DFT results

Task: estimate the PBE result for Hg substituting for Al in 2H-copper aluminum oxide (substitution level 1/8).
Answer: calculated width of the largest electronic gap close to EF 1.243 eV and calculated energy of the lowest unoccupied state relative to the highest occupied state 0.000 eV

Task: estimate the HSEsol result for a 2D sheet of WTe2 (tungsten ditelluride).
Answer: calculated width of the largest electronic gap close to EF 1.744 eV and calculated energy of the lowest unoccupied state relative to the highest occupied state 1.744 eV

Q: What does HSE06@PBE give for ZnMgO2 (space group P3m1, no. 156) (with +1.5% equibiaxial strain applied parallel to (0001))?
A: The calculated width of the largest electronic gap close to EF is 3.695 eV and the calculated energy of the lowest unoccupied state relative to the highest occupied state is 3.695 eV.
In the lab, ZnMgO2 (alloy, P63mc) shows a band gap of 4.5 eV (film).

Task: estimate the r2SCAN result for a neutral In interstitial in Cs2AgInBr3Cl3 (space group Fmm2) (30-atom cell).
Answer: calculated width of the largest electronic gap close to EF 0.712 eV and calculated energy of the lowest unoccupied state relative to the highest occupied state 0.000 eV

Task: estimate the PBE result for BaSrZrTiO6 (space group I-4).
Answer: calculated width of the largest electronic gap close to EF 2.597 eV and calculated energy of the lowest unoccupied state relative to the highest occupied state 2.597 eV

Q: What does HSE06@PBE give for Bi2Sb2Se3Te3 (space group Cm, no. 8)?
A: The calculated width of the largest electronic gap close to EF is 0.272 eV and the calculated energy of the lowest unoccupied state relative to the highest occupied state is 0.272 eV.

Task: estimate the PBEsol result for Sc substituting for Ca (6-fold site) in Ca2AsCl (space group P3m1, no. 156) (+1.5% biaxial strain in the (0001) plane (indexed on the ordered cell), 1 in 18).
Answer: calculated width of the largest electronic gap close to EF 1.684 eV and calculated energy of the lowest unoccupied state relative to the highest occupied state 0.000 eV

Q: What does PBE give for a neutral vacancy on the Se sublattice (site 6 of 7) in Mo2W2Se7Te (space group Pm, no. 6) (cell size N_atoms = 24)?
A: The calculated width of the largest electronic gap close to EF is 0.571 eV and the calculated energy of the lowest unoccupied state relative to the highest occupied state is 0.571 eV.

Q: What does WC give for Cd2SSe (space group P3m1, no. 156)?
A: The calculated width of the largest electronic gap close to EF is 0.749 eV and the calculated energy of the lowest unoccupied state relative to the highest occupied state is 0.749 eV.

Q: What does HSEsol give for a neutral vacancy on the O sublattice (next to 1 Ti and 2 Zr) in Zr2TiHfO8 (space group C222, no. 21) (cell size N_atoms = 36)?
A: The calculated width of the largest electronic gap close to EF is 3.107 eV and the calculated energy of the lowest unoccupied state relative to the highest occupied state is 1.468 eV.

Task: estimate the HSE06@PBE result for a neutral native Ga interstitial in AlGaN2 (space group P3m1, no. 156) (cell size N_atoms = 36).
Answer: calculated width of the largest electronic gap close to EF 1.596 eV, calculated energy of the lowest unoccupied state relative to the highest occupied state 0.972 eV, net spin magnetic moment per cell 1 μ_B and maximum site-projected spin moment 0.138 μ_B

Q: What does LAK give for corundum-type gallium oxide?
A: The calculated width of the largest electronic gap close to EF is 3.334 eV and the calculated energy of the lowest unoccupied state relative to the highest occupied state is 3.334 eV.
Measurements on it find a band gap of 5.1 eV (α, corundum).